Simulation summary

Task: estimate the DFT-LDA result for the tetragonal calcium palladium arsenide CaPd2As2(100) surface (No. 139) (4.3-Å-thick slab) (remark: doubtful: it includes the strain energy of another functional's geometry).
Answer: surface energy γ 0.9 J m-2

Task: estimate the DFT-LDA result for a neutral selenium-site vacancy in hexagonal NiSe (No. 194) (32-atom supercell, Ni-rich conditions) (remark: doubtful: it includes the strain energy of another functional's geometry).
Answer: formation energy E_f 1.2 eV

Task: estimate the GGA-PBE result for hexagonal DyLaRu6BC3 (No. 187).
Answer: density ρ 10.18 g/cm3, ⟨dNN⟩ 2.289 Å, unit cell dimension a 5.541 Å, c-axis lattice parameter 5.855 Å, mean B–neighbor distance (6 nearest neighbors) 2.179 Å and mean C–neighbor distance (6 nearest neighbors) 2.165 Å

Q: What does WC give for tetragonal lithium iron phosphide LiFeP (No. 129)?
A: The electronic density of states near the Fermi level (within about 0.2 eV) is 0.512 states/eV per atom.

Q: What does GGA-PBEsol give for the monoclinic strontium calcium cadmium antimonide SrCaCd4Sb4(010) surface (No. 12) (4.7-Å-thick slab)?
A: The VBM depth below vacuum is 4.6 eV.

Task: estimate the GGA-PBEsol result for orthorhombic titanium oxide Ti3O5 (No. 63).
Answer: mean atomic volume 11 Å³ per atom
When it is measured, the volume is 10.77 Å³/atom (diffraction).

Q: What does revPBE+D3(BJ) give for the (100) surface of InBAlAs3 (Imm2) (5.7 Å film) (remark: doubtful: it includes the strain energy of another functional's geometry)?
A: The surface energy γ is 1.0 J m-2.

Task: estimate the PBE+D4 result for a neutral oxygen-site vacancy (next to 4 Mg and 2 Zn) in tetragonal magnesium cadmium zinc oxide Mg2CdZnO4 (No. 123) (32 atoms per supercell, pure elements as reference).
Answer: formation energy E_f 5.4 eV

Q: What does PBE+D3(BJ) give for a sheet of orthorhombic Zr2TiSnN4Cl4 (No. 42) (3-layer slab) (remark: doubtful)?
A: The EA is 5.3 eV.

Q: What does GGA-PBEsol give for Au substituting for Mg (3-fold site) in Mg2AsI (P3m1) (under -0.75% of biaxial strain in the (0001) plane (on the ordered crystal's own axes), 1 in 18)?
A: The energy of substitution is 1.6 eV.

Q: What does HSE06@PBE give for the tetragonal zinc oxide ZnO(100) surface (No. 136) (5.5-Å-thick slab)?
A: The calculated smallest direct gap is 3.266 eV.
When bulk ZnO (P63mc) is measured, the band gap is 3.4 eV (298 K).

Q: What does r²SCAN give for the orthorhombic hafnium tungsten oxide HfWO4(010) surface (No. 65) (3.5-Å-thick slab)?
A: The ⟨dNN⟩ is 1.989 Å, the film thickness measured between the outermost atomic centers is 2.434 Å and the smallest interatomic separation is 1.951 Å.

Task: estimate the GGA-PBE result for monoclinic PbGe2Si3C3Sn3 (No. 8).
Answer: ΔEf 0.6 eV atom⁻¹

Task: estimate the DFT-LDA result for a sheet of monoclinic Mo3S5Se (No. 8) (2-layer slab) (remark: doubtful).
Answer: VBM depth below vacuum 5.5 eV

Task: estimate the r²SCAN result for a neutral F vacancy in Rb2IrF6 (P-3m1) (27-atom cell, from the pure elements) (remark: doubtful: it includes the strain energy of another functional's geometry).
Answer: formation energy E_f 4.3 eV

Task: estimate the GGA-PBE result for orthorhombic ordered W0.5Mo0.5C (No. 44).
Answer: unit cell dimension a 2.917 Å, cell parameter along the b axis 5.669 Å, c-axis lattice parameter 5.053 Å, density ρ 12.08 g/cm3, ⟨dNN⟩ 2.200 Å and smallest interatomic separation 2.199 Å

Task: estimate the GGA-PBE result for a neutral hydrogen-site vacancy in monoclinic MgH4O2Cl2 (No. 12) (36 atoms/cell).
Answer: average displacement of first-nearest-neighbor atoms away from the defect site 0.558 Å and largest host-atom relaxation distance 0.703 Å

Task: estimate the DFT-LDA result for a (10-10) film of aluminum arsenide AlAs (≈14 Å thick, As → Sb substitution at the outermost As sites).
Answer: calculated energy band gap 0.6 eV

Task: estimate the RPBE result for cubic ordered Mo0.75W0.25 (No. 225).
Answer: calculated energy band gap 0.0 eV

Q: What does EAM (force field) give for the (001) surface of Pt3Pd2 (C2/m) (4.4 Å film)?
A: The surface energy γ is 2.1 J m-2.

Q: What does HSEsol give for a sheet of rhombohedral HfZrN2I2 (No. 160) (1L nanosheet) (remark: doubtful)?
A: The VBM depth below vacuum is 5.6 eV.

Task: estimate the GGA-PBE result for a neutral gallium-site vacancy (next to 4 As) in orthorhombic ordered GaP0.25As0.75 (No. 38) (32 atoms per supercell, pure elements as reference) (remark: doubtful: it includes the strain energy of another functional's geometry).
Answer: formation energy E_f 2.5 eV

Q: What does rev-vdW-DF2 give for monoclinic SiSe2 (No. 15)?
A: The calculated width of the largest electronic gap close to EF is 1.423 eV and the calculated occupied-unoccupied gap is 1.423 eV.
When SiSe2 (phase not stated) is measured, the band gap is 2.4 eV.

Task: estimate the HSE06@PBE result for tetragonal ordered Hf0.5Zr0.5O2 (No. 88).
Answer: calculated smallest direct gap 6.329 eV